GaH$_{2}$F (P4/mmm) was studied in PET-MAD-S 1.6 (machine-learned potential), where its bulk modulus equals 74 GPa.
hexagonal diamond Si (P63/mmc) was studied in r²SCAN+rVV10, where its bulk modulus equals 98 GPa. As measured, Si (Fd-3m) has a bulk modulus of 98.8 GPa (300 K).
ZrPdSn (F-43m) was studied in MACE-MPA-0+D3(BJ) (machine-learned potential), where its bulk modulus equals 129 GPa.
Within PET-OMat-S (machine-learned potential), AgTiAl$_{2}$ (P$\bar{6}$m2) is found to have a bulk modulus of 108 GPa.
Within SevenNet-l3i5 (machine-learned potential), Cr$_{2}$CoPb (Fm$\bar{3}$m) is found to have a bulk modulus of 123 GPa.
Within PBEsol, NiSi2 (Fm-3m) is found to have a bulk modulus of 158 GPa.
Within r2SCAN, fluorite-type AuIn$_{2}$ is found to have a bulk modulus of 69 GPa.
BiRuO$_{3}$ (R3c) was studied in MACE-MPA-0 (machine-learned potential), where its bulk modulus equals 123 GPa.
CuAuSn$_{8}$ (C222) was studied in SevenNet-0 (machine-learned potential), where its bulk modulus equals 48 GPa.
Al$_{4}$TeSe$_{2}$S (P3m1) was studied in PET-MAD-S 1.6+D3(BJ) (machine-learned potential), where its bulk modulus equals 30 GPa.
Heusler MnCo$_{2}$Ga was studied in PBEsol, where its bulk modulus equals 222 GPa.
Within MACE-MPA-0 (machine-learned potential), NaSb (P4/mmm) is found to have a bulk modulus of 35 GPa.
Within r2SCAN, fluorite-type lanthanum dihydride is found to have a bulk modulus of 64 GPa. As measured, it has a bulk modulus of 66.7 GPa (at room temperature, by high-pressure x-ray diffraction).
columbium (Nb) (Im$\bar{3}$m) was studied in PBEsol, where its bulk modulus equals 185 GPa. In experiments on Nb (Im-3m), the bulk modulus is 169 GPa (bcc).
Within PBE, Sn2SSe (R-3m) is found to have a bulk modulus of 50 GPa.
Within SevenNet-0 (machine-learned potential), BaCo2PAs (I4mm) is found to have a bulk modulus of 75 GPa.
Sr$_{2}$TiPbO$_{6}$ (P4/mmm) was studied in SevenNet-0 (machine-learned potential), where its bulk modulus equals 130 GPa.
WMoSe$_{2}$Te$_{2}$ (P$\bar{6}$m2) was studied in SevenNet-0+D3(BJ) (machine-learned potential), where its bulk modulus equals 63 GPa.
Pb3C2Ge (I-4m2) was studied in LDA, where its bulk modulus equals 77 GPa.
Within PET-MAD-S 1.6+D3(BJ) (machine-learned potential), Cd$_{2}$Be$_{2}$S$_{3}$Se (Pmm2) is found to have a bulk modulus of 74 GPa.
Fe2TiO4 (Fd-3m) was studied in PBEsol, where its bulk modulus equals 192 GPa. Experiment gives Fe2TiO4 (Fd-3m) a bulk modulus of 147 GPa (spinel).
LuYOsMg (F-43m) was studied in PET-MAD-S 1.6 (machine-learned potential), where its bulk modulus equals 84 GPa.
TaNb$_{3}$As$_{2}$N$_{2}$ (Cm) was studied in PET-OMAD-S (machine-learned potential), where its bulk modulus equals 222 GPa.
Zr$_{4}$GeO$_{10}$ (R$\bar{3}$m) was studied in SevenNet-l3i5 (machine-learned potential), where its bulk modulus equals 228 GPa.